Simulation summary

1. Ca3NCl3 (space group Pm-3m), at 0.5 GPa: LDA (VWN) calculated band gap 1.29 eV
2. Fe4Co2PtNi (space group Amm2), -3.6% uniaxial strain along [100]: DFT-PBEsol lattice constant a 2.609 Å, lattice constant b 5.686 Å, lattice constant c 12.31 Å, density 10.82 g/cm³, mean distance to the nearest neighbour 2.416 Å, shortest distance from Co to its first shell of neighbours 2.380 Å
3. SnGeO4 (space group Cmmm), -3% uniaxial deformation along [001]: DFT-PBEsol calculated band gap 1.19 eV
4. Cr2MnSbO6 (space group R3): DFT (r2SCAN) largest spin moment on one atom 4.490 μB
5. Cs2AgYF6 (space group Fm-3m): DFT-PBEsol calculated smallest direct gap 3.438 eV
6. Na2TaNbO6 (space group P4/mmm): HSE06@PBE calculated band gap 3.58 eV
7. AlTaN2O (space group C2/m): SevenNet-l3i5 (machine-learned potential) formation energy -1.44 eV per atom
8. Pb2MgSSe2 (space group Immm), +3% biaxial strain in the (010) plane, other dimensions held: DFT-PBE energy relative to the unstrained cell 18.84 meV/atom, mean in-plane stress, positive in tension 3.403 GPa
9. Li2CoCl4 (space group Cmmm), +0.5% uniaxial strain along [010]: DFT-PBE net magnetic moment 0.43 μB per atom [measured: unstrained Li2CoCl4 (Cmmm): saturation moment per atom 0.34 μB (powder, in a saturating field, 2.5 K, SQUID magnetisation at 70 kOe)]
10. Al2TeS (space group Fmmm): DFT (r2SCAN) density 3.447 g/cm³, mean distance to the nearest neighbour 2.566 Å, lattice constant a 6.260 Å, lattice constant b 11.21 Å, lattice constant c 11.74 Å, mean distance from the Al site to its first shell of neighbours 3.174 Å
11. Sr2HgB2O6 (space group R-3m), -3% (0001) biaxial strain: PET-OMAD-S+D3(BJ) (machine-learned potential) volume 12.2 Å³ per atom
12. Ti2PbSi (space group Pmn21): DFT-PBE formation energy -0.15 eV per atom
13. In3GaSe3S (space group P3m1), -1% (0001) biaxial strain: hybrid DFT (HSE06) calculated smallest direct gap 1.376 eV
14. BaSrNBr (space group R3m), +2.4% axial strain along [0001] at fixed cross-section: DFT-PBEsol mean electron effective mass 0.60 electron masses
15. CoNi3Si8 (space group R-3m): DFT-PBE formation energy -0.40 eV per atom
16. InGaAl2P4 (space group P-42m), -3.6% axial strain along [001] at fixed cross-section: PET-OMAD-S (machine-learned potential) energy relative to the unstrained cell 9.601 meV/atom, uniaxial stress, positive in tension -4.042 GPa